Computed values

In2AlP3 (I-4m2) by LDA -> hole effective mass (harmonic mean over directions) 0.194 m_e
B3 beryllium telluride by GGA-PBE -> hole effective mass (harmonic mean over directions) 0.284 m_e
antiperovskite Ca3NSb, -2% (111) biaxial strain by GGA-PBEsol (remark: doubtful: the gap is so narrow that the bands may be inverted) -> hole effective mass (harmonic mean over directions) 0.117 m_e
HfSiC2 (P3m1, #156), -2.4% strain along [1-100], no Poisson relaxation by r²SCAN -> hole effective mass (harmonic mean over directions) 0.625 m_e
cubic barium fluoride, under uniaxial strain of -1.5% in the [110] direction by GGA-PBE (remark: doubtful) -> hole effective mass (harmonic mean over directions) 3.810 m_e
Sr3Ga3SiGe2H3 (R3, #146) by GGA-PBE -> hole effective mass (harmonic mean over directions) 0.268 m_e, formation energy referenced to the P3m1 phases of SrGaGeH and SrGaSiH -0.104 meV per atom
barium strontium sulfide (BaSr3S4) (Pm-3m, #221) by LDA -> hole effective mass (harmonic mean over directions) 0.522 m_e
zinc-blende cadmium telluride, +2.4% biaxial (001) strain at constant perpendicular cell length by PBE+D3(BJ)+SOC (remark: doubtful: the gap is so narrow that the bands may be inverted) -> hole effective mass (harmonic mean over directions) 0.069 m_e; vs observed: unstrained CdTe (F-43m): hole mass = 0.72 mₑ (of the heavy hole)
berndtite (tin disulfide) (P-3m1, #164), +1% biaxial (0001) strain at constant perpendicular cell length by PBE+D3(BJ) -> hole effective mass (harmonic mean over directions) 0.481 m_e, ΔE vs. the undeformed cell 1.865 meV per atom, average in-plane stress (tensile positive) 1.505 GPa
zinc-blende gallium phosphide (F-43m, #216), +1% biaxial (001) strain at constant perpendicular cell length by GGA-PBE -> hole effective mass (harmonic mean over directions) 0.205 m_e; vs observed: unstrained GaP (F-43m): hole mass = 0.5 m_e (mean value)
wurtzite boron phosphide, +2.4% biaxial (11-20) strain at constant perpendicular cell length by SCAN -> hole effective mass (harmonic mean over directions) 0.355 m_e, ΔE vs. the undeformed cell 17.51 meV per atom, average in-plane stress (tensile positive) 10.47 GPa
AlBP2 (P-4m2, #115) by LDA -> hole effective mass (harmonic mean over directions) 0.316 m_e
Ge2STe (R3m, #160), +1% biaxial (0001) strain at constant perpendicular cell length by GLLB-SC (remark: doubtful) -> hole effective mass (harmonic mean over directions) 0.172 m_e
TiSnC2 (P-4m2) by GGA-PBEsol -> hole effective mass (harmonic mean over directions) 0.620 m_e, modulus of rigidity (Hill average) 53.07 GPa, Hill-averaged Young's modulus 142.3 GPa, elastic stiffness constant C11 266.8 GPa, elastic stiffness constant C12 70.45 GPa
wurtzite cadmium sulfide (P6_3mc, #186) by GGA-PBEsol -> hole effective mass (harmonic mean over directions) 0.317 m_e, modulus of rigidity (Hill average) 17.31 GPa, Hill-averaged Young's modulus 47.49 GPa, elastic stiffness constant C11 86.02 GPa, elastic stiffness constant C12 52.73 GPa; vs observed: hole mass = 0.8 m_e (density-of-states), shear modulus = 15 GPa, Young's modulus = 42 GPa (hexagonal, 293 K, polycrystal average from single-crystal data), C11 = 90.7 GPa, C12 = 50.4 GPa (wurtzite)
NaNGeO (R3m, #160) by GGA-PBE -> hole effective mass (harmonic mean over directions) 1.449 m_e
CaZn2O3 (I4/mmm) by GGA-PBE (remark: doubtful) -> hole effective mass (harmonic mean over directions) 0.975 m_e
wurtzite aluminum nitride (P6_3mc, #186) by GGA-PBEsol -> hole effective mass (harmonic mean over directions) 0.656 m_e
yttrium tantalate (YTaO4) (I4_1/amd, #141) by mBJ -> hole effective mass (harmonic mean over directions) 2.463 m_e
aluminum hydride (AlH3) (R-3c, #167), P = 15 GPa by revPBE+D3(BJ) -> hole effective mass (harmonic mean over directions) 0.659 m_e
matlockite PbFCl by GLLB-SC -> hole effective mass (harmonic mean over directions) 1.094 m_e
In2AlP2Sb (I-4m2) by r²SCAN -> hole effective mass (harmonic mean over directions) 0.178 m_e
layered lithium niobite by vdW-DF-cx -> hole effective mass (harmonic mean over directions) 0.673 m_e
BAlN2 (Pmc21) by GGA-PBE (remark: doubtful) -> hole effective mass (harmonic mean over directions) 0.925 m_e